alpha-HGaO2 (space group Pnma), +1.5% uniaxial strain along [010]
functional: PBEsol
cell parameter a: 9.747 angstrom
cell length b: 3.020 angstrom
lattice parameter c: 4.463 angstrom
volumetric mass density: 5.193 g/cc
mean nearest-neighbour distance: 1.389 angstrom
minimum first-shell distance around H: 1.041 angstrom
lab value: HGaO2 (Pnma): a = 9.791, b = 2.973, c = 4.517 Å (293 K, diffraction, on the paper's own axes); unstrained HGaO2 (orthorhombic, Pnma): density 5.2 g/cm³

Hf3ZrO8 (space group P-42m)
functional: PBEsol
cell parameter a: 5.036 angstrom
lattice parameter c: 5.142 angstrom
volumetric mass density: 9.610 g/cc
mean nearest-neighbour distance: 2.057 angstrom

strontianite (SrCO3) (space group Pnma)
functional: PBEsol
cell parameter a: 5.951 angstrom
cell length b: 5.103 angstrom
lattice parameter c: 8.414 angstrom
volumetric mass density: 3.838 g/cc
mean nearest-neighbour distance: 1.546 angstrom
lab value: a = 6.02, b = 5.093, c = 8.376 Å (diffraction, on the paper's own axes), density 3.72 g/cm³ (strontianite, specific gravity)

Ca2CuSbO4 (space group P4/mmm, tetragonal)
functional: PBE
cell parameter a: 4.169 angstrom
lattice parameter c: 6.440 angstrom
volumetric mass density: 4.888 g/cc
mean nearest-neighbour distance: 2.198 angstrom
minimum first-shell distance around Sb: 2.085 angstrom
largest Sb–ligand distance in the first coordination shell: 2.085 angstrom

SnGe2C (space group P3m1, trigonal)
functional: rev-vdW-DF2
cell parameter a: 3.201 angstrom
lattice parameter c: 8.724 angstrom
volumetric mass density: 5.918 g/cc
mean nearest-neighbour distance: 2.182 angstrom

ordered MoSe0.5Te1.5 (space group P3m1, trigonal), (0001) in-plane biaxial strain of +0.75%
functional: PBE+D3(BJ)
cell parameter a: 3.466 angstrom
lattice parameter c: 13.40 angstrom
volumetric mass density: 7.789 g/cc
mean nearest-neighbour distance: 2.662 angstrom
minimum first-shell distance around Se: 2.559 angstrom
largest Se–ligand distance in the first coordination shell: 2.559 angstrom

B1 tantalum carbide
functional: PBE
cell parameter a: 4.475 angstrom
volumetric mass density: 14.30 g/cc
mean nearest-neighbour distance: 2.237 angstrom
lab value: a = 4.445 Å (X-ray diffraction), density 14.5 g/cm³ (fcc)

δ2-molybdenum mononitride
functional: PBEsol
cell parameter a: 2.826 angstrom
lattice parameter c: 5.643 angstrom
volumetric mass density: 9.359 g/cc
mean nearest-neighbour distance: 2.157 angstrom
minimum first-shell distance around N: 2.157 angstrom
largest N–ligand distance in the first coordination shell: 2.157 angstrom
lab value: MoN (hexagonal): density 9.18 g/cm³ (theoretical (full) density)

Mo3ReS8 (space group Pmm2), -0.8% biaxial strain in the (010) plane
functional: r2SCAN+D3(BJ)
cell parameter a: 3.138 angstrom
cell length b: 12.33 angstrom
lattice parameter c: 5.457 angstrom
volumetric mass density: 5.744 g/cc
mean nearest-neighbour distance: 2.387 angstrom
minimum first-shell distance around Re: 2.361 angstrom

ZrTi3NbN5 (space group I4mm, tetragonal), (001) in-plane biaxial strain of -3%
functional: PBE
cell parameter a: 3.000 angstrom
lattice parameter c: 22.11 angstrom
volumetric mass density: 6.639 g/cc
mean nearest-neighbour distance: 2.104 angstrom
minimum first-shell distance around Ti: 2.052 angstrom
largest Ti–ligand distance in the first coordination shell: 2.248 angstrom

ordered W0.75Mo0.25O3 (space group P4, tetragonal)
functional: PBEsol
cell parameter a: 5.224 angstrom
lattice parameter c: 7.922 angstrom
volumetric mass density: 6.448 g/cc
mean nearest-neighbour distance: 1.818 angstrom

In2Ga2NAs3 (space group Pm, monoclinic)
functional: PBEsol
cell parameter a: 6.533 angstrom
cell length b: 3.869 angstrom
lattice parameter c: 6.900 angstrom
volumetric mass density: 5.788 g/cc
mean nearest-neighbour distance: 2.292 angstrom
angle between the a and c axes of the conventional cell: 91.09 deg

GdMnGe2 (space group Immm)
functional: PBE+U
cell parameter a: 5.600 angstrom
cell length b: 8.288 angstrom
lattice parameter c: 19.35 angstrom

TmHo3Mn8 (space group Cm, monoclinic)
functional: PBE
cell parameter a: 9.051 angstrom
cell length b: 5.325 angstrom
lattice parameter c: 8.283 angstrom
angle between the a and c axes of the conventional cell: 90.10 deg

Ta2NbAsO10 (space group Pm, monoclinic), at a pressure of 20 GPa
functional: PBE
cell parameter a: 3.783 angstrom
cell length b: 3.667 angstrom
lattice parameter c: 12.49 angstrom
volumetric mass density: 6.612 g/cc
mean nearest-neighbour distance: 1.825 angstrom
minimum first-shell distance around Nb: 1.806 angstrom

Ta3VO10 (space group Pm)
functional: PBEsol
cell parameter a: 3.885 angstrom
cell length b: 3.783 angstrom
lattice parameter c: 12.69 angstrom
volumetric mass density: 6.711 g/cc
mean nearest-neighbour distance: 1.847 angstrom
angle between the a and c axes of the conventional cell: 90.14 deg